formula  symmetry  system  lab value  functional  remark  result
B4Hf3Ti  Cmmm, orthorhombic  at p = 12 GPa  -  DFT (r2SCAN)  -  mean density of states in a window of roughly ±0.2 eV centred on EF 0.465 states/eV per atom
Co3Ir  R-3m, rhombohedral  -  -  vdW-DF-cx  -  mean density of states in a window of roughly ±0.2 eV centred on EF 1.434 states/eV per atom; average Fermi velocity 2.820 10⁵ m/s; near-EF spin polarization -23.22 %; maximum spin magnetic moment on a single atom 1.637 μB
Hf2MoN3  P-3m1, trigonal  (0001) in-plane biaxial strain of +1.2%  -  PET-OMAD-S (machine-learned potential)  -  strain energy per atom 4.941 meV/atom; mean in-plane normal stress in the tension-positive convention 5.914 GPa
AuHf2  I4/mmm, tetragonal  (001) in-plane biaxial strain of -0.75%  -  SCAN  -  computed bandgap 0.0 eV
Br6Cs2LiSb  Amm2, orthorhombic  shear strain of +2.25% between the [001] and [100] directions  -  hybrid DFT (HSE06)  -  computed bandgap 0.9 eV
AlGaP2  Cm, monoclinic  -1.5% [010] uniaxial strain  -  DFT-PBE  -  longest center-to-vertex distance in the Al coordination polyhedron 2.381 Å; mean strain normal to the load axis 0.347 %
spinel Al2MgS4  -  -  -  DFT-PBEsol  -  D_calc 2.622 g/cm3; average distance from each atom to its closest neighbor 2.413 Å; a 10.15 Å; average Al-site bond length (6 nearest neighbors) 2.423 Å
MgCd3Zn4O8  P3m1  +1% uniaxial strain along [0001]  -  MACE-MPA-0 (machine-learned potential)  -  strain energy per atom 0.555 meV/atom; longitudinal stress in uniaxial tension (+) or compression (−) 1.290 GPa
cubic O2Ti  Fm-3m, cubic  -  O2Ti (rutile, P42/mnm): highest zone-centre phonon = 826 cm⁻¹ (Raman)  DFT-PBEsol  without LO-TO splitting  highest optical phonon frequency at Γ 578 cm-1
BaTiO2S  Pmm2  -2.4% biaxial strain in the (010) plane  -  PBE0  -  computed bandgap 3.2 eV
TaSbSe5  Pm  -  -  DFT (LDA)  -  V/N 30 Å^3/atom
Cu2MgO3  Cmc21, orthorhombic  -  Cu2MgO3 (Pmmn): band gap = 1.0 eV  DFT-PBE  -  computed bandgap 0.0 eV
rock-salt AgCl  Fm-3m, cubic  keeping the AgBr lattice  unstrained AgCl (Fm-3m): highest zone-centre phonon = 105 cm⁻¹ (290 K, far-infrared reflection)  PBE+D4  without LO-TO splitting  highest optical phonon frequency at Γ 55 cm-1
Ag5CuSn2  Pm, monoclinic  -0.5% [001] uniaxial strain  -  DFT (LDA)  -  mean density of states in a window of roughly ±0.2 eV centred on EF 0.265 states/eV per atom; strain energy per atom 0.117 meV/atom; longitudinal stress in uniaxial tension (+) or compression (−) -0.336 GPa
O4SiSn  C2/m, monoclinic  -  -  DFT-PBEsol  -  shortest Sn–neighbor distance in the first coordination shell 1.913 Å; longest center-to-vertex distance in the Sn coordination polyhedron 1.937 Å
MgO3Ti  R-3c, rhombohedral  at p = 3 GPa  MgO3Ti (R-3) at ambient pressure: density = 3.91 g/cm³ (298 K)  DFT-PBEsol  -  a 5.155 Å; lattice parameter c 13.08 Å; D_calc 3.978 g/cm3; average distance from each atom to its closest neighbor 1.948 Å; shortest Mg–neighbor distance in the first coordination shell 1.971 Å; longest center-to-vertex distance in the Mg coordination polyhedron 1.971 Å
C6SiTa5V2  R3m, rhombohedral  -  -  SevenNet-l3i5 (machine-learned potential)  -  ΔEf -0.6 eV atom⁻¹
HfZrVN3  I4mm  -  -  DFT-PBEsol  -  basal-plane resistivity scaling figure of merit (ρ0λ) 6.213 10⁻¹⁶ Ω m²; c-axis resistivity scaling figure of merit (ρ0λ) 34.43 10⁻¹⁶ Ω m²
Fe3Co3Ga2C  P4mm  +1% biaxial strain in the (001) plane  -  DFT-PBEsol  -  magnetic moment 0.8 μB/atom
HfMgTa2  Pmm2, orthorhombic  at p = 8 GPa  -  DFT-PBEsol  -  a 2.922 Å; b-axis length 4.873 Å; lattice parameter c 5.074 Å; D_calc 12.98 g/cm3; average distance from each atom to its closest neighbor 2.915 Å; average Ta-site bond length (12 nearest neighbors) 2.945 Å
AlBN2  Pmm2, orthorhombic  at p = 1.5 GPa  -  rev-vdW-DF2  doubtful  reciprocal of the direction-averaged inverse hole effective mass 1.085 m₀
ClK3Mo2O7  P63/mmc, hexagonal  -  -  AM05  -  conduction-band effective mass 3.21 m₀
Hf3SnO8  C222  on the lattice of Hf3TiO8  -  DFT-PBEsol  doubtful  reciprocal of the direction-averaged inverse hole effective mass 2.315 m₀
AuNi3  Pm-3m, cubic  -  -  DFT (r2SCAN)  doubtful  average Fermi velocity 2.216 10⁵ m/s